Computed values

HgGeS [P3m1], (11-20) surface, 5.3 Å film
functional: PBEsol
theoretical energy gap: 0.8 eV

Y2Pd2Au [P4/mbm, no. 127]
functional: HSE06
theoretical energy gap: 0.0 eV

Ga2SeTe2 (0 1 0) surface [Cc, no. 9], film thickness 10.5 Å
functional: HSE06
theoretical energy gap: 1.5 eV
experimental value: bulk Ga2SeTe2 (defect zincblende with ordered vacancy planes, F-43m): band gap = 1.22 eV (optical transmission and reflectance)

SrAgTeF (1 0 0) surface [P4/nmm, no. 129], film thickness 10.7 Å
functional: r2SCAN
theoretical energy gap: 1.1 eV

Sr2SnI6 [C2/m, no. 12]
functional: HISS+SOC
theoretical energy gap: 3.1 eV

HfNi2As2 (11-20) surface [P-3m1, no. 164], film thickness 7.9 Å
functional: HISS
theoretical energy gap: 0.0 eV

CdZn4S2Se3 [R3m], (11-20) surface, 7.9 Å film
functional: HISS
theoretical energy gap: 3.3 eV

Mg3Ir2PtIn3 [P-62m, no. 189]
functional: PBEsol
theoretical energy gap: 0.0 eV

MgIn2S2Te2 [C2, no. 5]
functional: HSE06
theoretical energy gap: 1.9 eV

cotunnite-type MnF2 [Pnma], (001) surface, 3.4 Å film
functional: PBEsol
remark: not the ground state
theoretical energy gap: 2.1 eV
experimental value: bulk MnF2 (rutile, P42/mnm): band gap = 9.0 eV

Zr3TiN4H4 [I4mm]
functional: MS0
remark: doubtful: the gap is so narrow that the bands may be crossed or inverted
theoretical energy gap: 0.1 eV

Ir3Ga2Al (1 0 1) surface [P4/mmm, no. 123], film thickness 8.6 Å
functional: HSEsol
theoretical energy gap: 0.0 eV

AgTaO3 [P4/mbm], (100) surface, 8.3 Å film
functional: GW (G0W0 from r²SCAN)
theoretical energy gap: 3.7 eV

ordered LaIn0.5Ga0.5 [Fm-3m, no. 225]
functional: HSE12
theoretical energy gap: 0.0 eV

AuGaSe2 (0 1 0) surface [Pna21, no. 33], film thickness 8.5 Å
functional: v2-sregTM
theoretical energy gap: 2.2 eV

Ru2CoAl3 (1 0 1) surface [P4/mmm, no. 123], film thickness 5.6 Å
functional: HISS
theoretical energy gap: 0.0 eV